DFT results

1. DyHCl2 (P63/mmc): HSE (remark: 4f levels left out) computed band gap 5.39 eV
2. SnMgCu₂Te₄ (I-42m): HSE computed band gap 0.93 eV
3. Ruddlesden-Popper Al₂Sm₂SrO₇: r²SCAN0 (remark: 4f levels left out) computed band gap 6.15 eV
4. BiRhS (P213): HSE computed band gap 0.94 eV
5. Cd₃NaO₄ (Pm-3m): r²SCAN computed band gap 0.00 eV
6. BaLi₂GeO₄ (I-42m): HSE computed band gap 5.70 eV
7. WMoSi4 (P4/mmm): r²SCAN computed band gap 0.00 eV
8. Zn₂Ag₄Zr₃ (Cccm): r²SCAN computed band gap 0.00 eV
9. ZnCdCa₁₄O₁₆ (P4/mmm): HSE computed band gap 4.47 eV
10. GaHgSbTe (R3m): HSE06+D3 computed band gap 0.43 eV
11. Pd₃P₂S₈ (palladium thiophosphate) (P-3m1): r²SCAN+rVV10 computed band gap 1.68 eV [expt.: optical gap = 2.2 eV (trigonal, approximate)]
12. Cu₂BaGeSe₄ (P3₁21): DD-RSH-CAM with spin-orbit coupling computed band gap 2.06 eV [expt.: optical gap = 1.91 eV (at an unstated temperature)]
13. ScZnCsTe₃ (Cmcm): G0W0 with spin-orbit coupling computed band gap 2.04 eV
14. Sr3Fe2O5 (Immm): HSE computed band gap 2.15 eV
15. chalcopyrite BeSiSb₂: HSE06+D3 computed band gap 0.83 eV
16. Bi₄O₇ (P-1): HSE computed band gap 2.18 eV [expt.: band gap = 1.89 eV (optical gap quoted from earlier work)]
17. SnZrO₄ (P2/c): TASK computed band gap 4.95 eV
18. LiScO₂ (lithium scandium oxide) (I4₁/amd): GW (G₀W₀@r²SCAN) computed band gap 6.78 eV
19. MoSb2O6 (P-1): DD-RSH-CAM with spin-orbit coupling computed band gap 2.69 eV
20. rutile tin(IV) oxide (P4₂/mnm), spin-restricted: r²SCAN computed band gap 1.73 eV [expt.: SnO2 (tetragonal, P42/mnm): band gap = 3.6 eV]
21. ZnTa2O6 (Pbcn): r²SCANh computed band gap 4.43 eV [expt.: band gap = 4.36 eV]
22. HfO₂ (hafnium(IV) oxide) (Pbcn): DD-r²SCANH with spin-orbit coupling computed band gap 7.37 eV [expt.: HfO2 (monoclinic, P21/c): band gap = 5.7 eV]
23. Ca2Mg2CuP3 (P63/mmc): r²SCAN+rVV10 computed band gap 0.72 eV
24. Ca2Nb2O7 (Fd-3m): HSE computed band gap 2.93 eV [expt.: Ca2Nb2O7 (phase not stated): band gap = 4.3 eV (powder)]